We ran Boltzmann equation in r2SCAN+U on CrVO3 in R3c and found that its share of the lattice thermal conductivity that is tunnelling between modes at 300 K by the Boltzmann equation in r2SCAN+U is 1.00 % and its mean width of the phonons, as a share of their frequency, at 300 K by the Boltzmann equation in r2SCAN+U is 0.74 %.

When wolframite-type FeWO₄ is calculated with r2SCAN+U, the formation energy is -2.04 eV/atom. Experimentally, it has a formation enthalpy of -274.1 kcal/mol (ferberite).

We ran r2SCAN+rVV10 on a (0 2 1) slab of Cu1 Si4 Zr2 in Cmcm and found that its work function is 4.64 eV.

When monoclinic ZnAs₂ is calculated with Boltzmann equation in r2SCAN, the share of the lattice thermal conductivity that is tunnelling between modes at 300 K by the Boltzmann equation in r2SCAN is 2.00 %, the ratio of the best direction's lattice thermal conductivity to the worst's at 300 K by the Boltzmann equation in r2SCAN is 1.31, the lattice thermal conductivity in its worst direction at 300 K by the Boltzmann equation in r2SCAN is 9.36 W/(m K), the mean width of the phonons, as a share of their frequency, at 300 K by the Boltzmann equation in r2SCAN is 1.00 % and the mean lattice thermal conductivity in r2SCAN at 300 K is 10.4 W/(m K).

When MnCo5Ga4 in P4/mmm is calculated with r2SCAN, the formation energy is -0.20 eV/atom.

We ran r2SCANh on O4 Sb1 Sm1 in P2₁/c and found that its density is 7.22 g/cm³ and its energy above competing phases is -65 meV/atom.

We ran r2SCAN on galena (PbS) in Fm-3m and found that its volume is 26.6 Å³/atom. When it is measured, the volume is 25.98 Å³/atom (200 K, diffraction).

We ran r2SCAN+rVV10 on Hg2 Te1 Y1 in Cmcm and found that its volume is 25.9 Å³/atom.

We ran r2SCAN on F1 La1 Te1 in P6₃/mmc and found that its lattice thermal conductivity in its best direction at 300 K by the Boltzmann equation in r2SCAN is 5.29 W/(m K).

We ran r2SCANh on Ba4 O5 Sr1 in I4/m and found that its net magnetic moment is 0.00 μB/atom.

We ran r2SCAN+rVV10 on Ag2 Al1 Ga1 Te4 in I-4 and found that its lattice thermal conductivity along a at 300 K by the Boltzmann equation in r2SCAN is 1.60 W/(m K), its lattice thermal conductivity along b at 300 K by the Boltzmann equation in r2SCAN is 1.60 W/(m K), its lattice thermal conductivity along c at 300 K by the Boltzmann equation in r2SCAN is 1.45 W/(m K), its free path beyond which half of the heat is carried at 300 K by the Boltzmann equation in r2SCAN is 51.6 nm, its mean lattice thermal conductivity with one isotope of each element at 300 K by the Boltzmann equation in r2SCAN is 1.56 W/(m K) and its share of the heat-carrying phonons' scattering that is by four-phonon collisions at 300 K by the Boltzmann equation in r2SCAN is 26.9 %.

When TlTaCl6 in C2/c is calculated with HSE06, the complexity factor of the electrons in HSE06 is 1.1, the electron mass in HSE06, in the lightest direction is 0.892 mₑ, the electron mass in HSE06, in the heaviest direction is 4.17 mₑ, the least vertical distance from the electrons' band to the next, near its edge, in HSE06 is 0.13 eV, the assured complexity factor of the electrons in HSE06 is 1.1 and the assured density-of-states mass of the electrons in HSE06 is 1.82 mₑ.

We ran r2SCAN on a (11-21) slab of C1 Ge3 Nb5 in P6₃/mcm and found that its surface energy is 2.22 J/m2.

When K3 S1 Se2 in P-62m is calculated with r2SCAN, the bulk modulus is 19 GPa.

We ran r2SCAN+U on CsCrV2O7 in P2/c (remark: without scattering by spins) and found that its lattice thermal conductivity along a at 300 K by the Boltzmann equation in r2SCAN+U is 1.50 W/(m K), its lattice thermal conductivity along b at 300 K by the Boltzmann equation in r2SCAN+U is 4.17 W/(m K), its lattice thermal conductivity along c at 300 K by the Boltzmann equation in r2SCAN+U is 5.46 W/(m K), its lattice thermal conductivity in its best direction at 300 K by the Boltzmann equation in r2SCAN+U is 5.46 W/(m K) and its mean lattice thermal conductivity with one isotope of each element at 300 K by the Boltzmann equation in r2SCAN+U is 3.67 W/(m K).

We ran r2SCAN on a (3 2 1) slab of Nb3 Pd1 in Pm-3n and found that its work function is 3.91 eV.

We ran r2SCAN, without spin-orbit coupling, over all directions on irarsite (IrAsS) in P2₁3 and found that its mean electron effective mass is 0.71 m_e.

When Ge3 Na1 Sb1 Te5 in R3m is calculated with HSE06, the computed least direct gap is 1.22 eV.

When Al2 Ca1 O16 Si6 in P1 is calculated with a learned potential, Reuss's bound at 300 K, on a structure that the potential relaxed and DFT didn't, the Reuss bulk modulus at 300 K by a learned potential is 62.0 GPa.

When Co8 Cu1 Zr3 in R3m is calculated with r2SCAN, the bulk modulus is 164 GPa.

We ran r2SCAN on the (301) surface of Cr8Rh in I4/mmm and found that its surface energy is 2.42 J/m2.

When BaHf15O31 in P1 is calculated with PBE0, the computed band gap is 5.65 eV.

When the (010) surface of CaGa2O4 in Pna21 is calculated with r2SCAN, the surface energy is 1.10 J/m2.

We ran r2SCAN, from the optical spectrum on Cu8 Ni4 Y1 in I4/mmm and found that its plasma energy of the free electrons is 3.96 eV.

We ran anisotropic Eliashberg theory in PBEsol on Nb8 Ru1 in I4/mmm and found that its superconducting temperature by anisotropic Eliashberg theory is 3.2 K.

When Ge1 In1 Te3 in R-3 is calculated with G₀W₀@r2SCAN (with r2SCAN's spin-orbit coupling added), the computed least direct gap by G0W0 with spin-orbit coupling is 1.13 eV and the computed excess of the least direct gap over the band gap by G0W0 with spin-orbit coupling is 0.06 eV.

When BiRuO4 in P21/c is calculated with HSE06, the computed band gap is 1.35 eV.

When Cd2 S3 Zn1 in Imm2 is calculated with at 0 K, r2SCAN, the largest clamped Pockels coefficient r is 3.31 pm/V, the largest clamped n³r over the permittivity along the field is 4.77 pm/V and the clamped n³r in the best direction is 43.0 pm/V.

When Ba2 Cr1 O4 in P2₁/c is calculated with Boltzmann equation in r2SCAN+U, the mean width of the phonons, as a share of their frequency, at 600 K by the Boltzmann equation in r2SCAN+U is 17.77 %.

When tetradymite-type Sb₂Te₂Se is calculated with r2SCAN+rVV10, the density is 6.18 g/cm³, the energy above competing phases is -12 meV/atom and the cohesive energy is 2.86 eV/atom.

We ran a photodiode's simulation (drift-diffusion, with HSE06's gap and AMSET on r2SCAN's bands) on Ba1 O2 Zn1 in P3₁21 and found that its photodiode bandwidth is 3.09 GHz, its bandwidth-efficiency product is 3.09 GHz, its saturation current density is 248.5 A/cm² and its quantum efficiency at 193 nm is 100 %.

We ran r2SCAN+rVV10 on Cd1 In1 S1 Sb1 in R3m and found that its density is 5.28 g/cm³, its energy above competing phases is 70 meV/atom, its cohesive energy is 2.89 eV/atom and its states at Fermi level is 0.01 per eV per atom.